Simulation summary

CuBi3O6 (#10) by MGGAC (remark: doubtful) => effective mass of electrons 5.30 m_e
CS2 (#60), under 2 GPa by DD-PBE0 => theoretical min. direct gap 4.399 eV
TlRbSn2O3 (#166) by MACE-MPA-0 (machine-learned potential) => elastic constant C44 4.24 GPa, ν (Hill average) 0.229
WB2 (#166) by BEEF-vdW => bulk modulus 309 GPa [lab value: WB2 (P63/mmc): bulk modulus 349 GPa (powder, ultrasonic)]
La3NbO7 (#63), +2.4% strain applied along the [010] axis by r2SCAN meta-GGA => V/N 15 Å3/atom [lab value: unstrained La3NbO7 (Cmcm): volume 15.01 Å³/atom (diffraction)]
Lu2Pt2In (#127) by r²SCAN+SOC (remark: doubtful) => density of electronic states g(E) within roughly 0.2 eV on either side of the Fermi level 0.441 states/eV per atom
Cd4MgSe5 (I-4) by HSE06 hybrid DFT => V/N 28 Å3/atom
ordered Cs2Mg0.5Cd0.5Sn (#12) by DFT (PBEsol) (remark: doubtful: the gap is so narrow that the bands may be inverted) => directional harmonic mean hole mass ⟨1/mh*⟩⁻¹ 0.546 m_e
LaCoGe (P4/nmm), -1.5% biaxial strain in the (001) plane by DFT-LDA => magnetic moment 0.1 μ_B/atom
Fe3Mn2Ni (C2/m), at 9 GPa by r²SCAN-L => magnetic moment 0.1 μ_B/atom
Re5Si (Cmmm) by AM05 => ΔEf 0.1 eV/atom
Mo2VSi2 (#127) by LAK => theoretical VBM–CBM gap 0.0 eV
Ag3GeS4 (#31), +2% strain applied along the [001] axis by DFT (PBEsol) => V/N 22 Å3/atom
Fe7InAl4 (P-3m1) by HSE06 hybrid DFT => magnetic moment 1.6 μ_B/atom
Rb2CuPo2 (#72) by DFT-LDA => density of electronic states g(E) within roughly 0.2 eV on either side of the Fermi level 0.905 states/eV per atom
In3Ga4BSb8 (#156) by r2SCAN meta-GGA => V/N 30 Å3/atom
ordered KFeAl0.5Ga0.5H6 (#5), biaxial ε∥ = +3%, (001) plane by BLYP => theoretical VBM–CBM gap 1.2 eV
ordered HfTe0.25Se0.75 (#5), biaxial ε∥ = -0.8%, (010) plane by r2SCAN meta-GGA => a-axis lattice constant 5.062 Å, lattice constant b 12.59 Å, unit-cell edge length c 5.061 Å, density 11.10 g/cm^3, mean nearest-neighbor separation 2.715 Å, shortest Se–X distance (X in the first shell) 2.690 Å
Sr2SnO4 (#138) by DFT (PBEsol) => theoretical min. direct gap 2.897 eV [lab value: Sr2SnO4 (Cmce): optical gap 4.6 eV (roughly, at an unstated temperature, by optical absorption)]
HgCdSeTe (Fmm2) by PBE0-1/3 => theoretical VBM–CBM gap 1.5 eV
Fe (#225) by DFT (PBEsol) (remark: doubtful) => magnetic moment 0.4 μ_B/atom [lab value: Fe (Im-3m): saturation moment per atom 2.216 μB (extrapolated to 0 K)]
Nb3Pt3Ge2Si (P-62m) by DFT (PBEsol) => density 12.40 g/cm^3, mean nearest-neighbor separation 2.527 Å, a-axis lattice constant 6.484 Å, unit-cell edge length c 3.816 Å, mean distance between the platinum site and the 12 closest atoms 2.789 Å
HgZn3S3Se (P3m1) by HSE06@PBE => theoretical VBM–CBM gap 1.1 eV
IrPt4Al5 (P4/mmm) by r²SCAN+rVV10 => ΔEf -1.0 eV/atom
Ir2HgGa (#225) by LAK => index of refraction n for 193 nm light 2.552, k at 193 nm 2.388
Gd3SbO3 (#12) by HSE06 hybrid DFT (remark: not the ground state) => maximum atom-resolved spin moment 6.933 μB
Mo12Co3Ir (#202) by SevenNet-0 (machine-learned potential) => V/N 15 Å3/atom
ordered CoIr2Ga0.5Al0.5 (#123) by MACE-MPA-0 (machine-learned potential) => G_VRH 67.47 GPa, E_Hill 186.2 GPa, elastic constant C11 396.4 GPa, elastic constant C12 136.1 GPa, elastic constant C13 243.3 GPa, elastic constant C33 289.1 GPa
HfO3 (#63) by DD-RSH-CAM => theoretical VBM–CBM gap 7.3 eV
ordered AlTe0.5Se0.5 (#164) by BEEF-vdW => ΔEf -0.5 eV/atom
MnReB8 (P2/m), on the lattice of MnFeB8 by r2SCAN meta-GGA => bulk modulus 399 GPa
ordered Hf0.5Zr0.5Zn6In (#139) by r2SCAN meta-GGA => density of electronic states g(E) within roughly 0.4 eV on either side of the Fermi level 0.404 states/eV per atom, G_VRH 29.17 GPa, E_Hill 78.56 GPa, elastic constant C11 164.1 GPa, elastic constant C12 33.06 GPa, elastic constant C13 69.93 GPa